DFT results

KNa2Cl3 (Immm)
functional: WC
theoretical band gap: 4.98 eV

GaP (R-3m), (0001) surface, 6.4 Å film
functional: PBE0@PBE
theoretical band gap: 3.29 eV
measured: GaP (F-43m): band gap 2.25 eV (p-type)

stishovite (SiO2) (P42/mnm), (110) surface, 8.9 Å film
functional: HSE06@PBE
theoretical band gap: 5.59 eV
measured: bulk SiO2 (P42/mnm): optical gap 8.75 eV (single crystal, 290 K, optical absorption threshold)

O3 Pd1 Sr2 (#71), (100) surface, film thickness 5.4 Å
functional: DFT-PBE
theoretical band gap: 0.00 eV

rhombohedral K2Sn2O3
functional: DFT-PBEsol
theoretical band gap: 1.17 eV

BN (P-6m2), sheet, 3 layers
functional: HSE06@PBE
theoretical band gap: 5.73 eV
measured: BN (P-6m2): optical gap 6.15 eV (nanostructure, 1 layer, 4 K, deep-UV reflectance contrast)

Ir1 Pd3 (#11), (010) surface, film thickness 5.8 Å
functional: DFT-PBEsol
theoretical band gap: 0.00 eV

Al2 Bi1 Ga5 O12 (#146)
functional: DFT-PBEsol
theoretical band gap: 2.17 eV

ordered Mg0.25Cd0.75S0.5Te0.5 (#160), (11-20) surface, film thickness 8.7 Å
functional: DFT-PBE
theoretical band gap: 1.76 eV

niningerite (magnesium sulfide), (110) surface, film thickness 14.6 Å
functional: DFT-PBEsol
theoretical band gap: 1.76 eV

cadmoselite (cadmium selenide), (10-10) surface, film thickness 7.4 Å
functional: DFT-PBEsol
theoretical band gap: 1.32 eV
measured: bulk CdSe (hexagonal, P63mc): band gap 1.7 eV

calcium nitride hydride (#164)
functional: PBEsol+D3
theoretical band gap: 1.57 eV

ordered Ba0.5Ca0.5Mo0.5W0.5O4 (#82)
functional: DFT (r2SCAN)
theoretical band gap: 4.11 eV

Mg2Zn2SnGe3O12 (R3)
functional: HSE06@PBE
theoretical band gap: 4.15 eV

ordered Sn0.25Ge0.5Si0.25O2 (#6)
functional: optB88-vdW
theoretical band gap: 1.19 eV

Hf2PS2Cl (Pm), sheet, 1 layer
functional: optB86b-vdW
theoretical band gap: 0.22 eV